| Crystal | Symmetry | System | experiment | Functional | Remark | Result |
|---|---|---|---|---|---|---|
| the gas-phase dissociation Si(nBu)Cl2 → Si(nBu)Cl + Cl | - | - | - | B2GP-PLYP-D3(BJ)//ωB97X-D3(BJ) | not checked against measurements | bond dissociation energy at 0 K 3.39 eV |
| β-N4Si3 | - | lithium on the silicon site, charge -3, no free-carrier scattering, 1e20 defects/cm³ | - | HSE06 (partly with r²SCAN force constants) + T-matrix and Boltzmann transport | the same calculation in r2SCAN missed its lab check on dopants that give free carriers; the defect's scattering is probably a little low; this method makes the pure crystal's conductivity far too high | mean defect-induced phonon scattering rate at 2 THz 0.79 ns⁻¹; mean defect-induced phonon scattering rate at 3 THz 9.2 ns⁻¹; mean defect-induced phonon scattering rate at 4 THz 12 ns⁻¹; mean defect-induced phonon scattering rate at 6 THz 120 ns⁻¹; mean defect-induced phonon scattering rate at 8 THz 170 ns⁻¹; mean defect-induced phonon scattering rate at 12 THz 140 ns⁻¹ |
| Ni in place of one Al atom 4.1 Å below the Al/Co-terminated CoAl(110) surface | - | - | - | r²SCAN+rVV10 on rescaled rev-vdW-DF2 geometries | the same calculation in rev-vdW-DF2 missed its lab check on pure metals; the slab may have a lower magnetic state | substitutional formation energy referenced to ferromagnetic solid Ni and to solid Al 2.08 eV |
| gas-phase dipolar dissociation e⁻ + TaCl5(AsH3) → TaCl5⁻ + AsH3⁺ + e⁻ | - | - | - | B2GP-PLYP-D3(BJ)//ωB97X-D3(BJ) | not checked against measurements | Eth (thermochemical, 0 K) 7.85 eV |
| C2CoLu | No. 38 | axes a < b < c | a = 3.421, b = 4.488, c = 5.989 Å (295 K, powder X-ray diffraction, on the paper's own axes) | RPBE | - | cell length a 3.495 angstrom; unit-cell parameter b 4.500 angstrom; c-axis lattice parameter 5.983 angstrom |
| θ-CuAl2 (101)[010] STGB with interstitial C | - | 1.08 solute atoms per nm² | - | r²SCAN | a lower structure of the clean boundary exists | minimum C-Al distance 1.94 angstrom; GB expansion along the plane normal, referenced to the clean GB 0.03 angstrom |
| ZrO2 | P42/nmc | Al on Zr's site | - | DD-RSH-CAM | this charge state isn't settled | dNN(Al–O) at q = +3 1.80 angstrom; displacement of Al from the lattice site in charge state +3 0.78 angstrom; dNN(Al–O) at q = +2 1.79 angstrom; displacement of Al from the lattice site in charge state +2 0.72 angstrom; dNN(Al–O) at q = +1 1.81 angstrom; displacement of Al from the lattice site in charge state +1 0.59 angstrom |
| Cu monomer on a monolayer of Mo strained pseudomorphically to W(110) | - | - | - | r²SCAN+rVV10 | not checked against measurements; the added element's arrangement is assumed | adatom migration barrier for hopping in the most favorable direction 0.255 eV |
| reduced-density amorphous InGaZnO4 (ρ = 5.24 g cm⁻³) | - | Zn atom (neighbours O at 1.91, 1.96, 1.97 and 2.17 Å; nearest metal Zn at 3.02 Å; 2.62 Å from the defect) at interstitial H (charge +1; as a hydroxyl; nearest metals Zn at 2.4 Å, In at 2.6 Å, Zn at 2.6 Å, Zn at 2.8 Å and In at 2.9 Å) | - | LAK ΔSCF on r²SCAN geometries | not checked against measurements; a learned potential made the glass; without the cell's charged background, about 0.2 eV higher per unit of positive charge | Zn 2p core-level binding energy shift relative to the Zn average in the defect-free film 0.43 eV |
| HfO2:Mg (Pca2₁, 3.12% cation-site substitution, 1.56% of O sites vacant for charge balance) | - | clamped to the polar phase's (111) plane at +1% biaxial strain, in its own lowest orientation, one quasi-random Hf31MgO63 cell | - | HSE06 on r²SCAN+rVV10 geometries | not checked against measurements | calculated band-gap energy (counting any defect levels) 5.36 eV |
| gas-phase reaction Ti(NEtMe)4 + HF → TiF(NEtMe)3 + HNEtMe | - | - | - | PBE0-D3(BJ) | not checked against measurements; the reactants first form a complex; the barrier from the reactants' complex may be much higher | one-step enthalpic barrier at 298 K, measured from the isolated reactants -43.4 kJ/mol; activation entropy at 298 K and 1 bar for a single step, relative to separated reactants -170 J/(mol K) |
| isolated system of one neutral gallium atom and one neutral yttrium atom | - | lowest electronic state found, relative to the separate atoms | - | scalar-relativistic MP2 | not checked against measurements; less sure, as one determinant describes the pair poorly | interatomic potential at 2.4 Å -0.611 eV |